First-principles data

[PBE] TiAl2 [Cmmm], neutral O interstitial, 36-atom cell, Al-rich (remark: doubtful: it includes the strain energy of another functional's geometry): formation energy = -2.40 eV
[r2SCAN] trigonal Ga3N2P [P3m1]: density of states within about 0.4 eV of the Fermi level = 0.053 states/eV per atom
[PBEsol] tetragonal In4CdZnO8 [I-4m2], gallium dopant on an indium site, 1 of 8 replaced (remark: doubtful): substitution energy = -0.64 eV
[SevenNet-l3i5 (machine-learned potential)] orthorhombic Ni2PdCo3Fe6 [Cmmm]: bulk modulus = 205 GPa
[PBEsol] wilkmanite (trinickel tetraselenide), (110) slab, 6.9 Å thin film (remark: doubtful: it includes the strain energy of another functional's geometry): surface energy = 0.75 J/m²
[PBE+D3(BJ)] monoclinic VHf2Se6 [C2/m], two-dimensional crystal, 2 layers thick: work function = 5.43 eV
[PET-OMAD-S (machine-learned potential)] rhombohedral Si2CGe [R3m]: volume = 15.0 Å³ per atom
[PBEsol] trigonal Ti2HfN3 [P-3m1] (remark: without LO-TO splitting): highest zone-center phonon frequency = 579 cm⁻¹
[PBEsol] CsBiO3 [Pm-3m]: lattice constant a = 4.334 Å, density = 7.953 g/cm³, mean distance to the nearest neighbour = 2.347 Å, mean distance from Cs to its 12 nearest neighbours = 3.065 Å
[PBE+D3(BJ)] wurtzite aluminium nitride(10-10) [P63mc], 10.8 Å thin film: electron affinity = 3.01 eV [lab value: AlN (wurtzite, P63mc): electron affinity = 1.9 eV (298 K)]
[PBE] TiSnS4 [Imma], (110) surface, 12.5 Å film: electron affinity = 5.49 eV
[revPBE] alpha-ZrSi [Pnma], under -1.6% of biaxial strain in the (001) plane: density of states within about 0.4 eV of the Fermi level = 0.300 states/eV per atom
[r2SCAN] monoclinic CdCaC2O6 [P21/c]: density = 3.707 g/cm³, mean distance to the nearest neighbour = 1.493 Å, lattice constant a = 4.445 Å, lattice constant b = 6.568 Å, lattice constant c = 9.459 Å, β of the conventional cell = 117.9 °
[r²SCAN+D3(BJ)] monoclinic ordered SnS0.5Se1.5 [P2/m], phosphorus dopant on a sulfur site, 1 of 4 replaced: net spin moment of the cell = 1.001 μB, largest spin moment on one atom = 0.291 μB
[HSE06@PBE] Ta2O5 [Cmmm]: calculated band gap = 4.01 eV [lab value: Ta2O5 (Amm2): band gap = 4.0 eV (powder, diffuse reflectance)]
[PBE] hexagonal TiSrTe3 [P63/mmc]: volume = 31.0 Å³ per atom
[PBE] monoclinic SnIn(010) [C2/m], 8.5 Å thin film: surface energy = 0.33 J/m²
[PBE+D3(BJ)] hexagonal ordered GaS0.5Se0.5 [P-6m2]: lattice constant a = 3.694 Å, lattice constant c = 15.62 Å, density = 4.508 g/cm³, mean distance to the nearest neighbour = 2.416 Å, mean distance from S to its 3 nearest neighbours = 2.380 Å
[PBEsol] orthorhombic MoWTaP3 [Amm2], carbon dopant on a phosphorus site (next to 4 Mo and 2 W), doped with 6.67% carbon: density of states within about 0.4 eV of the Fermi level = 0.406 states/eV per atom
[PET-OMat-S (machine-learned potential)] rhombohedral Zr3CN [R-3]: shear modulus (Hill average) = 94.39 GPa, Young's modulus (Hill average) = 240.3 GPa, elastic constant C11 = 296.7 GPa, elastic constant C12 = 117.7 GPa, elastic constant C13 = 109.3 GPa, elastic constant C33 = 324.0 GPa
[PET-MAD-S 1.6 (machine-learned potential)] bcc indium metal(110), 8.1 Å thin film: surface energy = 0.33 J/m² [lab value: In (phase not stated): mean surface energy = 0.674 J/m² (high temperature, printed temperature unit doubtful)]
[PBEsol] monoclinic TiHfZrPb3O9 [Pm] (remark: doubtful): mean electron effective mass = 2.24 electron masses
[PBEsol] marcasite-type ruthenium diarsenide [Pnnm], tin dopant on an arsenic site, 1 of 16 replaced: calculated gap between filled and empty levels = 0.000 eV
[r2SCAN] tetragonal ZnNiLa2Sb4 [P-4m2]: density of states within about 0.4 eV of the Fermi level = 0.365 states/eV per atom